Ba2CaWO6 (I4/m): calculated and measured properties

Highest zone-center phonon (calculated without LO-TO splitting). Calculations give 788.3 cm⁻¹ with PBE, 834.1 cm⁻¹ with LDA, 829 cm⁻¹ with r2SCAN, 814.5 cm⁻¹ with PBEsol and 805.5 cm⁻¹ with PET-OMAD-S (machine-learned potential). Measurements give 834 cm⁻¹ (powder, Raman).

Lattice constant a. Calculations give 5.937 Å with r2SCAN, 5.886 Å with PBEsol, 5.829 Å with LDA and 5.97 Å with PBE. Measurements give 5.937 Å (diffraction) and 5.93 Å (diffraction).

Band gap. Calculations give 4.82 eV with RS-DDH, 3.34 eV with r2SCAN, 5.25 eV with GLLB-SC, 5.47 eV with PBE0@PBE, 4.79 eV with GW (G0W0@r2SCAN), 4.35 eV with HSE06, 2.79 eV with vdW-DF-C09, 2.90 eV with PBEsol, 2.84 eV with LDA, 2.78 eV with vdW-DF, 3.02 eV with rSCAN, 2.92 eV with PBE, 3.34 eV with r2SCAN+rVV10 and 2.91 eV with PBE+U. In the lab it is 3.6 eV (powder, diffuse reflectance).